Calculated properties

formula  symmetry  case  theory  result  experiment
Al$_{5}$N$_{2}$As$_{3}$  Imm2, No. 44  -  LDA  cell volume per atom 16.4 Å³/atom  -
β-tellurium trioxide  -  -1.5% isotropic strain within the (11-20) plane  GGA-PBEsol  ε(0) 14.4  -
Sr$_{2}$Si$_{3}$GeO$_{10}$  P-1, No. 2  -  GGA-PBEsol  incompressibility 126 GPa  -
Bi$_{4}$AlIn$_{4}$Sb  P1, No. 1  -  r²SCAN  calculated band gap 0.00 eV  -
GeSi$_{4}$  R-3m, No. 166  -  AM05  calculated lowest direct bandgap 1.240 eV  -
iron monosilicide  Pm-3m, No. 221  -2% isotropic strain within the (110) plane  LDA  calculated band gap 0.00 eV  unstrained FeSi (B20 cubic chiral, P213): band gap = 0.06 eV (single crystal, electrical resistivity)
In4NAs3  Cm  -  PET-OMAD-S (machine-learned potential)  formation energy -0.05 eV atom⁻¹  -
ScHf3N2S2  P3m1  -  SevenNet-0 (machine-learned potential)  cell volume per atom 14.5 Å³/atom  -
RhMnSrP$_{2}$  I-4m2, No. 119  -  GGA-PBEsol  calculated band gap 0.00 eV  -
AuPtRuV  Pmmm, No. 47  -3% isotropic strain within the (100) plane  GGA-PBEsol  density of states N(E) averaged over approximately E$_{F}$ ± 0.2 eV 0.995 states/eV per atom; mean carrier speed at the Fermi energy 2.770 10⁵ m/s; spin polarization near the Fermi level 49.94 %; largest local magnetic moment (spin contribution) 0.884 Bohr magnetons; energy relative to the unstrained structure 32.37 meV atom⁻¹; mean in-plane stress (negative in compression) -12.73 GPa  -
VTaTi$_{2}$C$_{4}$  R-3m, No. 166  -  r2SCAN+SOC  density of states N(E) averaged over approximately E$_{F}$ ± 0.2 eV 0.318 states/eV per atom  -
GaAl$_{3}$Ba$_{2}$O$_{8}$  P1, No. 1  -  GGA-PBEsol  θ$_{D}$^el 400.0 K  -
CaGeF$_{6}$  Fm-3m, No. 225  -  SevenNet-0 (machine-learned potential)  cell volume per atom 17.2 Å³/atom  -
PdTiBa$_{2}$O$_{6}$  Fm-3m, No. 225  -  GGA-PBEsol  Hill-averaged Poisson ratio 0.259; longitudinal wave velocity of the polycrystalline aggregate 6.608 km/s; transverse acoustic velocity v$_{T}$ in polycrystalline form 3.771 km/s; θ$_{D}$^el 536.8 K  -
CdZn$_{3}$Be$_{2}$SeS$_{3}$Te$_{2}$  P1, No. 1  -  r²SCAN  ε(0) 9.9  -
Y$_{2}$CdO$_{4}$  Cmcm, No. 63  -  LDA  CBM effective mass 0.38 m₀  -
CoRuAu2  I-4m2  -  OFR2  formation energy 0.37 eV atom⁻¹  -
Ga$_{2}$In$_{2}$AsSb$_{3}$  Pmm2, No. 25  +1% isotropic strain within the (100) plane  SevenNet-0 (machine-learned potential)  lowest zone-center optical phonon frequency (negative if imaginary) 39.84 cm⁻¹  -
CrAlH₆  R-3, No. 148  -  r²SCAN  CBM effective mass 0.79 m₀  -
Zn$_{5}$S$_{2}$SeTe$_{2}$  R3m, No. 160  uniaxial strain ∥ [1-100]: +1%  HSE06  mean lateral strain ε$_{lat}$ -0.272 %  -
Al$_{3}$Co$_{3}$VNb$_{2}$Li$_{3}$  Imm2, No. 44  -  r²SCAN  formation energy -0.28 eV atom⁻¹  -
GaInMg$_{4}$As$_{2}$N$_{8}$  Pm, No. 6  -  GGA-PBEsol  calculated lowest direct bandgap 1.824 eV  -
L10 AuCu  P4/mmm  -  HSE06  cell volume per atom 14.8 Å³/atom  volume = 14.39 Å³/atom (diffraction)
Ti$_{3}$ZrSi$_{4}$  Pm, No. 6  -  HSE06  cell volume per atom 15.3 Å³/atom  -